{"formula": "triclinic Rb4FeGe2O7", "sg": "P-1", "xc": "r²SCAN", "largest local magnetic moment (spin contribution) [Bohr magnetons]": 3.640}
{"formula": "rock-salt ZrN", "sg": "Fm-3m", "xc": "GGA-PBE", "density of states N(E) averaged over approximately E_F ± 0.4 eV [states/eV per atom]": 0.311}
{"formula": "monoclinic SnSi2CGe2", "sg": "Cm", "xc": "r²SCAN", "a [Å]": 12.56, "cell length b [Å]": 3.681, "unit cell dimension c [Å]": 5.381, "volumetric mass density [g/cc]": 4.876, "⟨d_NN⟩ [Å]": 2.139, "angle β between the conventional lattice vectors a and c [degrees]": 114.5}
{"formula": "tetragonal ScCu2PS2", "sg": "I4/mmm", "xc": "GGA-PBEsol", "atomic volume [A^3/atom]": 17.7}
{"formula": "cubic Mg2OsH6", "sg": "Fm-3m", "case": "(111) in-plane biaxial strain of +1%", "xc": "GGA-PBEsol", "lowest optical phonon frequency at Γ (imaginary shown as negative) [cm^-1]": 169.1}
{"formula": "rock salt HfN", "sg": "Fm-3m", "xc": "AM05", "atomic volume [A^3/atom]": 11.4, "experiment": "volume 11.53 Å³/atom (diffraction)"}
{"formula": "rhombohedral SrLi4CTe", "sg": "R3m", "case": "under 3 GPa", "xc": "r2SCANh", "calculated energy gap [eV]": 0.62}
{"formula": "cubic NbMn2Al", "sg": "Fm-3m", "case": "(001) in-plane biaxial strain of +0.5%", "xc": "GGA-PBE", "density of states N(E) averaged over approximately E_F ± 0.2 eV [states/eV per atom]": 0.763, "Fermi velocity averaged over the Fermi surface [10⁵ m/s]": 2.271, "spin polarization P close to the Fermi level [%]": -97.53, "largest local magnetic moment (spin contribution) [Bohr magnetons]": 1.184, "ΔE vs. the undeformed cell [meV/atom]": 0.569, "average of the two in-plane principal stresses (tension taken as positive) [GPa]": 1.507}
{"formula": "orthorhombic Ni2Si", "sg": "Pnma", "case": "+3% axial strain along [100] at fixed cross-section", "xc": "GGA-PBEsol", "⟨d_NN⟩ [Å]": 2.308, "shortest bond length from Ni to its first coordination sphere [Å]": 2.290, "maximum first-shell Ni–neighbour separation r_max [Å]": 2.790}
{"formula": "trigonal LaScO3", "sg": "P3m1", "case": "under 3 GPa", "xc": "SCAN", "calculated energy gap [eV]": 4.04, "experiment": "LaScO3 (Pnma) at ambient pressure: band gap 6.0 eV (onset of optical conductivity)"}
{"formula": "orthorhombic Fe2CoNi5", "sg": "Pmmm", "xc": "EAM (force field)", "Voigt–Reuss–Hill shear modulus [GPa]": 66.79, "polycrystalline Young's modulus (Hill) [GPa]": 175.9, "ν (Hill average)": 0.317, "longitudinal wave speed c_L in a polycrystal [km/s]": 5.360, "speed of sound (shear waves, polycrystal) [km/s]": 2.777, "Debye characteristic temperature from elastic data [K]": 414.6}
{"formula": "hexagonal diamond Si", "sg": "P63/mmc", "case": "+0.5% biaxial strain in the (10-10) plane", "xc": "GW (G₀W₀@LDA)", "calculated energy gap [eV]": 0.96, "experiment": "unstrained Si (4-layer polytype, P63/mmc): band gap 1.2 eV (optical transmission)"}
{"formula": "Mg5In", "sg": "P-62m", "case": "+1.5% uniaxial strain along [0001]", "xc": "SCAN", "density of states N(E) averaged over approximately E_F ± 0.2 eV [states/eV per atom]": 0.459}
{"formula": "rhombohedral Sn4S7Se", "sg": "R3m", "xc": "GGA-PBE", "remark": "doubtful: it includes the strain energy of another functional's geometry", "enthalpy of formation [eV atom⁻¹]": -0.36}
{"formula": "HgS", "sg": "P63mc", "case": "+2% uniaxial strain along [11-20]", "xc": "Stillinger-Weber (force field)", "atomic volume [A^3/atom]": 25.3, "experiment": "unstrained HgS (F-43m): volume 25.05 Å³/atom (diffraction)"}
{"formula": "4H-SnS2", "sg": "P63mc", "xc": "LDA", "C33 [GPa]": 40.03, "C44 [GPa]": 16.20}
{"formula": "cubic CaSnO3", "xc": "r²SCAN", "atomic volume [A^3/atom]": 13.0, "experiment": "volume 10.97 Å³/atom (diffraction)"}
{"formula": "W4Se7S", "sg": "Cm", "case": "-3% biaxial strain in the (001) plane", "xc": "PBE0@PBE", "calculated lowest direct bandgap [eV]": 2.261}
{"formula": "orthorhombic ZrSi2", "sg": "Fddd", "xc": "GGA-PBEsol", "density of states N(E) averaged over approximately E_F ± 0.2 eV [states/eV per atom]": 0.336}
{"formula": "monoclinic MoTa2VO8", "sg": "Cm", "case": "(001) in-plane biaxial strain of +0.5%", "xc": "PET-OMat-S (machine-learned potential)", "atomic volume [A^3/atom]": 14.0}
{"formula": "orthorhombic SrSnO3", "sg": "Cmcm", "case": "under 7.5 GPa", "xc": "revPBE+D3(BJ)", "remark": "doubtful: it includes the strain energy of another functional's geometry", "relative enthalpy ΔH vs. the Pm-3m polymorph [meV/atom]": -54.53}
{"formula": "rhombohedral Cd6PAs3", "sg": "R-3m", "xc": "r²SCAN", "enthalpy of formation [eV atom⁻¹]": 0.01}
{"formula": "monoclinic CuBr2", "sg": "C2/m", "xc": "GFN1-xTB (tight binding)", "remark": "doubtful: it relaxed to a cell whose proportions differ from the given one's by over 8%", "atomic volume [A^3/atom]": 24.1, "experiment": "volume 25.58 Å³/atom (293 K, diffraction)"}
{"formula": "tetragonal Cd3F2Br4", "sg": "I4/mmm", "case": "(001) in-plane biaxial strain of +1.6%", "xc": "SevenNet-0 (machine-learned potential)", "ΔE vs. the undeformed cell [meV/atom]": 2.604, "average of the two in-plane principal stresses (tension taken as positive) [GPa]": 0.791}
{"formula": "tetragonal IrCuAl2", "sg": "P4mm", "xc": "revTPSS", "remark": "doubtful: it includes the strain energy of another functional's geometry", "enthalpy of formation [eV atom⁻¹]": -0.40}
{"formula": "α-GeTe", "sg": "R3m", "xc": "GGA-PBE", "remark": "without LO-TO splitting", "top zone-centre optical mode [cm^-1]": 155, "experiment": "highest zone-centre phonon 127 cm⁻¹ (rhombohedral ferroelectric, Raman scattering)"}
{"formula": "TaWS4", "case": "2D sheet", "xc": "MACE-MPA-0 (machine-learned potential)", "enthalpy of formation [eV atom⁻¹]": -0.94}
{"formula": "orthorhombic HfZrGe2", "sg": "Pmmn", "xc": "revPBE", "density of states N(E) averaged over approximately E_F ± 0.4 eV [states/eV per atom]": 0.434}
{"formula": "rhombohedral La2PbSnO6", "sg": "R-3", "xc": "HSEsol", "calculated energy gap [eV]": 3.35}
{"formula": "hexagonal NbWCo6", "sg": "P-6m2", "xc": "MACE-MPA-0 (machine-learned potential)", "C44 [GPa]": 88.38}
{"formula": "monoclinic Ni2GeSi", "sg": "P21/m", "xc": "LDA", "enthalpy of formation [eV atom⁻¹]": -0.42}
{"formula": "rhombohedral CoPtCu4", "sg": "R-3m", "xc": "WC", "remark": "doubtful: it includes the strain energy of another functional's geometry", "enthalpy of formation [eV atom⁻¹]": 0.54}